Computed values

In experiments on La3LuSe6 (Pnnm), the band gap is 1.26 eV (powder, diffuse reflectance). We ran BEEF-vdW on La3LuSe6 (space group Pnnm, orthorhombic) and found that its computed Eg is 0.7 eV.
When tetragonal scheelite BiVO4 (structure relaxed at the r²SCAN level) is calculated with r2SCAN0, the computed Eg is 4.2 eV.
We ran r2SCANh on Mg10Si3O14(OH)4 (space group Pnn2, orthorhombic) and found that its computed Eg is 7.1 eV.
When diamond-cubic Ge (space group Fd-3m) (on the r2SCAN structure) is calculated with DD-r2SCANH with spin-orbit coupling, the computed Eg is 0.5 eV.